Computed values

tetragonal NdCoAsO in P4/nmm by r2SCAN -> bulk modulus 104 GPa; vs measured: bulk modulus 111.2 GPa (powder, 300 K, synchrotron XRD in a diamond anvil cell to 23.6 GPa)
tetragonal KSc2Os in P4/nmm, (001) slab by r2SCAN -> surface energy 0.10 J/m²
trigonal Cd3Si2I6F8 in P-3, (0001) slab by r2SCAN -> surface energy 0.01 J/m²
orthorhombic CsCu2NbSe2S2 in Ama2 by r2SCAN+rVV10 -> volume 25.7 Å³ per atom
tetragonal CaCoPt4AuSn in P4/mmm by r2SCAN -> bulk modulus 150 GPa
monoclinic CuNiO2 in C2/m by r2SCAN -> volume 9.5 Å³ per atom
CsAlTe2 in I4/mcm by HSE06 -> theoretical band gap 2.67 eV
orthorhombic KHf4Si6Te2 in Cmmm by r2SCAN+rVV10 -> density 7.60 g/cm³, energy above competing phases 31 meV/atom, cohesive energy 5.48 eV/atom, states at Fermi level 0.24 per eV per atom
trigonal Ru3BeGaSi in P3m1 by r2SCAN -> volume 12.2 Å³ per atom
V8O15 in P-1 by r2SCAN -> largest atomic moment 1.14 μB, magnetisation 0.51 T, size of the spin polarisation at Fermi level 100 %, lead of parallel spins over the best other order 14 meV per magnetic atom
Sc3InS6 in R3 by HSE06 -> theoretical band gap 2.40 eV
hexagonal Hf2TiN in P6_3/mmc by r2SCAN (remark: the magnetic order is undecided) -> largest atomic moment 0.20 μB, magnetisation 0.00 T, size of the spin polarisation at Fermi level 0.00 %, lead of parallel spins over the best other order -1 meV per magnetic atom
orthorhombic K2TiS3 in Cmcm by HSE06 -> theoretical band gap 2.05 eV
trigonal LaMgBePN4 in P3_1 by r2SCAN -> density 4.78 g/cm³, energy above competing phases 28 meV/atom, cohesive energy 5.22 eV/atom
Cu3AsS4 in P-43m by HSE06+D3 -> theoretical least direct gap 1.18 eV, theoretical band gap with spin-orbit coupling 1.14 eV, density 3.71 g/cm³, energy above competing phases 292 meV/atom; vs measured: Cu3AsS4 (Pmn21): smallest direct gap 1.44 eV (optical and photocurrent spectra); Cu3AsS4 (enargite, Pmn21): density 4.45 g/cm³ (natural mineral); Cu3AsS4 (phase not stated): band gap 1.24 eV (298 K)
rhombohedral Lu2S3 in R-3m by G0W0@r2SCAN (with r2SCAN's spin-orbit coupling added) -> theoretical least direct gap by G0W0 with spin-orbit coupling 4.23 eV, theoretical excess of the least direct gap over the band gap by G0W0 with spin-orbit coupling 0.59 eV
tetragonal ScAsS in P4/nmm by r2SCAN+rVV10 -> magnetic moment 0.00 μB per atom
rhombohedral WCo3Ge4 in R3 by r2SCAN (remark: the magnetic order is undecided) -> largest atomic moment 1.07 μB, magnetisation 0.32 T, size of the spin polarisation at Fermi level 36 %, lead of parallel spins over the best other order 3 meV per magnetic atom
tetragonal ReAl2 in I4/mmm by r2SCAN -> largest atomic moment 0.49 μB, magnetisation 0.23 T, size of the spin polarisation at Fermi level 54 %
cubic ordered W0.25Mo0.75 in Fm-3m by r2SCAN -> shear modulus 136 GPa, Young's modulus 352 GPa
monoclinic GeV2MoO10 in P2_1 by r2SCAN+U -> shear modulus 46 GPa, Young's modulus 109 GPa
Fe2Al in P-3m1, (11-20) surface by r2SCAN -> work function 4.66 eV
SnAs in Pbam by r2SCANh -> magnetic moment 0.00 μB per atom
rhombohedral Zn3Al4O9 in R3m by DD-r2SCANH with spin-orbit coupling -> excess of the least direct gap over the band gap by DD-r2SCANH 0.00 eV